Simulation summary

1. As2 Mn1 Ti1 [P-3m1]: r2SCAN largest atomic magnetic moment 3.78 Bohr magnetons, μ_0M 0.70 T, magnitude of the spin polarization at the Fermi level 1 %, energy of the lowest non-ferromagnetic order relative to the ferromagnetic state 42 meV per magnetic atom
2. Br4 Mn1 [C2/c]: r²SCAN+U+rVV10 largest atomic magnetic moment 3.67 Bohr magnetons, μ_0M 0.26 T, magnitude of the spin polarization at the Fermi level 95 %, energy of the lowest non-ferromagnetic order relative to the ferromagnetic state 23 meV per magnetic atom
3. Al1 Ti4 Zn3 [Pmmm]: r2SCAN largest atomic magnetic moment 0.81 Bohr magnetons, μ_0M 0.00 T, magnitude of the spin polarization at the Fermi level 0.00 %, energy of the lowest non-ferromagnetic order relative to the ferromagnetic state -7 meV per magnetic atom
4. Sc2Fe2Si2C [C2/m]: r2SCAN (remark: the magnetic order is undecided) largest atomic magnetic moment 0.35 Bohr magnetons, μ_0M 0.00 T, magnitude of the spin polarization at the Fermi level 0.00 %, energy of the lowest non-ferromagnetic order relative to the ferromagnetic state -3 meV per magnetic atom
5. Li5 Mn6 O12 [P1]: r²SCAN+U largest atomic magnetic moment 3.30 Bohr magnetons, μ_0M 0.00 T, energy of the lowest non-ferromagnetic order relative to the ferromagnetic state -42 meV per magnetic atom
6. Mn1 O4 Ta1 [P-1]: r²SCAN+U largest atomic magnetic moment 3.33 Bohr magnetons, μ_0M 0.00 T, energy of the lowest non-ferromagnetic order relative to the ferromagnetic state -15 meV per magnetic atom
7. Cu1 Gd3 O6 [P-1]: r²SCANh largest atomic magnetic moment 6.88 Bohr magnetons, μ_0M 0.00 T, energy of the lowest non-ferromagnetic order relative to the ferromagnetic state -3 meV per magnetic atom
8. Al1 Cr4 Se8 [F-43m]: r2SCAN largest atomic magnetic moment 2.85 Bohr magnetons, μ_0M 0.45 T, magnitude of the spin polarization at the Fermi level 100 %, energy of the lowest non-ferromagnetic order relative to the ferromagnetic state 15 meV per magnetic atom
9. Ni2 S2 Sc7 [Imm2]: r2SCAN (remark: the magnetic order is undecided) largest atomic magnetic moment 0.07 Bohr magnetons, μ_0M 0.03 T, magnitude of the spin polarization at the Fermi level 9 %, energy of the lowest non-ferromagnetic order relative to the ferromagnetic state 1 meV per magnetic atom
10. Fe1 Ga2 Se4 [P-3m1]: r²SCAN+rVV10 (remark: the magnetic order is undecided) largest atomic magnetic moment 3.40 Bohr magnetons, μ_0M 0.00 T
11. Cd1 Mn4 Se8 [F-43m]: r2SCAN largest atomic magnetic moment 3.69 Bohr magnetons, μ_0M 0.54 T, magnitude of the spin polarization at the Fermi level 100 %, energy of the lowest non-ferromagnetic order relative to the ferromagnetic state 44 meV per magnetic atom
12. Co1 Ru2 S4 [R3m]: r2SCAN (remark: the magnetic order is undecided) largest atomic magnetic moment 2.14 Bohr magnetons, μ_0M 0.00 T, magnitude of the spin polarization at the Fermi level 0.00 %
13. Ba2MnSe3 [Pnma]: r²SCAN+rVV10 largest atomic magnetic moment 4.20 Bohr magnetons, μ_0M 0.00 T, energy of the lowest non-ferromagnetic order relative to the ferromagnetic state -39 meV per magnetic atom
14. Ruddlesden–Popper Sr3V2O7 [I4/mmm]: r2SCAN (remark: the magnetic order is undecided) largest atomic magnetic moment 0.81 Bohr magnetons, μ_0M 0.16 T, magnitude of the spin polarization at the Fermi level 100 %, energy of the lowest non-ferromagnetic order relative to the ferromagnetic state 0.0 meV per magnetic atom
15. Ge1 Sc3 [P42/n]: r2SCAN (remark: the magnetic order is undecided) largest atomic magnetic moment 0.33 Bohr magnetons, μ_0M 0.20 T, magnitude of the spin polarization at the Fermi level 1 %, energy of the lowest non-ferromagnetic order relative to the ferromagnetic state 0.0 meV per magnetic atom
16. Ge1 Te4 U1 [Cmc21]: r2SCAN largest atomic magnetic moment 2.14 Bohr magnetons, μ_0M 0.00 T, energy of the lowest non-ferromagnetic order relative to the ferromagnetic state -2 meV per magnetic atom
17. cubic double perovskite Ba2FeReO6: r2SCAN largest atomic magnetic moment 3.72 Bohr magnetons, μ_0M 0.27 T, magnitude of the spin polarization at the Fermi level 100 %, energy of the lowest non-ferromagnetic order relative to the ferromagnetic state 58 meV per magnetic atom [observed: saturation moment per atom 0.306 μB]
18. Al5 Fe1 Mg1 [P4/mmm]: r2SCAN largest atomic magnetic moment 1.52 Bohr magnetons, μ_0M 0.00 T, magnitude of the spin polarization at the Fermi level 0.00 %, energy of the lowest non-ferromagnetic order relative to the ferromagnetic state -60 meV per magnetic atom
19. ε-iron oxyhydroxide: r²SCAN+U largest atomic magnetic moment 3.91 Bohr magnetons, μ_0M 0.00 T, energy of the lowest non-ferromagnetic order relative to the ferromagnetic state -192 meV per magnetic atom [observed: FeO(OH) (Pnma): ordered moment 3.64 μB (for Fe, at 65 K, by neutron diffraction, on a powder); FeO(OH) (goethite, Pnma): saturation magnetisation 0.0025 T (weak parasitic ferromagnetism, approximate)]
20. Sc2CoGe2 [P4/mbm]: r2SCAN largest atomic magnetic moment 1.45 Bohr magnetons, μ_0M 0.14 T, magnitude of the spin polarization at the Fermi level 38 %, energy of the lowest non-ferromagnetic order relative to the ferromagnetic state 21 meV per magnetic atom
21. Zr5Au3 [P4/mmm]: r2SCAN (remark: the magnetic order is undecided) largest atomic magnetic moment 0.61 Bohr magnetons, μ_0M 0.09 T, magnitude of the spin polarization at the Fermi level 1 %, energy of the lowest non-ferromagnetic order relative to the ferromagnetic state -4 meV per magnetic atom
22. Cl6 Mn1 Nb1 [P-31c]: r²SCAN+U (remark: the magnetic order is undecided) largest atomic magnetic moment 4.50 Bohr magnetons, μ_0M 0.32 T, energy of the lowest non-ferromagnetic order relative to the ferromagnetic state 1 meV per magnetic atom
23. Cu3 O4 Y1 [Pm-3n]: r2SCAN largest atomic magnetic moment 0.34 Bohr magnetons, μ_0M 0.00 T, magnitude of the spin polarization at the Fermi level 0.00 %, energy of the lowest non-ferromagnetic order relative to the ferromagnetic state -13 meV per magnetic atom
24. brunogeierite (iron orthogermanate): r²SCANh (remark: the magnetic order is undecided) largest atomic magnetic moment 3.48 Bohr magnetons, μ_0M 0.00 T [observed: ordered moment 4.05 μB (for Fe, 1.8 K, neutron powder diffraction)]